NiPtS4 [P2/m], free-standing 2D crystal, 2 layers by N12-SX -> calculated band gap 0.85 eV
SnPt2Sr2 [P-1], Zr replacing Sr, 1 in 12 by r²SCAN -> density of states within about 0.4 eV of the Fermi level 0.507 states/eV per atom
fcc Au, substitutional Nb atom, 1 in 27 by AM05 (remark: doubtful: it includes the strain energy of another functional's geometry) -> substitution energy 0.49 eV
SiSn [Fmmm], (001) facet, 5.5 Å film, hydrogen-capped by rev-vdW-DF2 (remark: doubtful: it includes the strain energy of another functional's geometry) -> surface energy relative to the bulk and H2 molecules 0.875 J/m²
Al2NiRu2Nb [Amm2], (010) facet, 8.4 Å film by PBEsol -> work function 4.70 eV
GaRhRuTa [I-4m2], (100) facet, 6.2 Å film by PBEsol -> surface energy 2.65 J/m²
NbMnRuIr [F-43m], (110) surface, 6.5 Å film by PBEsol -> density of states within about 0.2 eV of the Fermi level 0.786 states/eV per atom, spin polarisation near the Fermi level 26.09 %, largest spin moment on one atom 3.812 μB
Ta3C2 [R-3m], Zr replacing Ta (6-fold site), 1 in 21 by PBEsol -> density of states within about 0.4 eV of the Fermi level 0.317 states/eV per atom
CrLaCl2F4 [I4/mmm] by PBEsol+U -> largest spin moment on one atom 2.857 μB
AlCaSiH [P3m1], (11-20) facet, 4.1 Å film by r²SCAN -> ionization potential 4.07 eV
IrIn3 [Pnma] by r2SCAN+SOC -> calculated band gap 0.00 eV [experiment: IrIn3 (P42/mnm): band gap = 0 eV (metallic, no gap)]
BaGeAs2 [I-42d] by PBEsol -> elastic constant C44 13.71 GPa, Poisson's ratio (Hill average) 0.316, longitudinal speed of sound in a polycrystal 3.521 km/s, transverse speed of sound in a polycrystal 1.827 km/s, elastic Debye temperature 201.9 K
Al2Ca2O5 [Fmmm], In replacing Al (4-fold site), 1 in 8 by HSEsol -> calculated widest gap near the Fermi level 4.131 eV, calculated gap between filled and empty levels 4.131 eV
Bi4Ti3Ca [Fmmm] by PBEsol -> density of states within about 0.4 eV of the Fermi level 0.541 states/eV per atom
In2YRbI6 [R3], neutral vacancy on the In sublattice (site 2 of 2), 30-atom cell by LDA (remark: doubtful: the moment doesn't fit the electron count, so bands are partly filled on this k-mesh) -> net spin moment of the cell 0.768 μB, largest spin moment on one atom 0.232 μB
Cu2Rh3Y [P6/mmm], neutral interstitial O, 36-atom cell, from the pure elements by r2SCAN+rVV10 (remark: doubtful: it includes the strain energy of another functional's geometry) -> formation energy -2.22 eV
CoAgAl2 [I-4m2], (100) surface, 7.3 Å film by r²SCAN -> work function 4.25 eV
MoHfSi4 [P4/mmm], (110) facet, 9.1 Å film by LDA -> density of states within about 0.2 eV of the Fermi level 0.563 states/eV per atom
AgSnCrSe3 [Cmcm] by PBEsol (remark: without LO-TO splitting) -> highest zone-center phonon frequency 265 cm⁻¹
HgAuKS2 [P-1], neutral vacancy on the S sublattice (site 1 of 2), 30-atom cell by r²SCAN -> calculated widest gap near the Fermi level 1.616 eV, calculated gap between filled and empty levels 1.616 eV
Ir4Ru [I4/m], (100) facet, 15.1 Å film by HSE06 -> density of states within about 0.2 eV of the Fermi level 0.808 states/eV per atom
InTi2N MAX phase by MS1 -> density of states within about 0.4 eV of the Fermi level 0.492 states/eV per atom
CdSnZn2O4 [Pm], neutral Cd-on-Zn antisite (site 2 of 2), 32-atom cell by B1WC (remark: doubtful: a label or description may not fit the structure that was computed) -> calculated widest gap near the Fermi level 1.345 eV, calculated gap between filled and empty levels 1.345 eV
Sc7Ge2Te2 [Imm2], neutral Te-on-Ge antisite, 33-atom cell, from the pure elements by LDA (remark: doubtful: it includes the strain energy of another functional's geometry) -> formation energy -0.37 eV